C30H18 (C2/c): theory against experiment

### Volume
| source | value | notes |
|---|---|---|
| expt. | 10.65 Å³/atom | 296 K, diffraction |
| SevenNet-l3i5+D3(BJ) (machine-learned potential) | 10.3 Å³/atom | calculated |
| HSE06+D3 | 10.34 Å³/atom | calculated |
| rVV10 | 10.02 Å³/atom | calculated |
| r2SCAN+D3(BJ) | 9.968 Å³/atom | calculated |